{"compound": "RbBr2", "space_group": "C2/m", "method": "r2SCAN+SOC", "theoretical band gap [eV]": 2.08}
{"compound": "In (indium)", "space_group": "I4/mmm", "system": "+1.5% biaxial strain in the (100) plane", "method": "r2SCAN+SOC", "density of states N(E) averaged over approximately EF ± 0.2 eV [states/eV per atom]": 0.404, "Fermi-surface average of vF [10⁵ m/s]": 16.33, "orientationally averaged unscreened plasma frequency [eV]": 10.43, "direction-averaged ρλ [10⁻¹⁶ Ω m²]": 7.570, "average in-plane stress (σxx + σyy)/2 (tensile > 0) [GPa]": 1.030, "experiment": "unstrained In (I4/mmm): plasma energy 10.9 eV (unrestricted Drude plus two-Lorentz fit)"}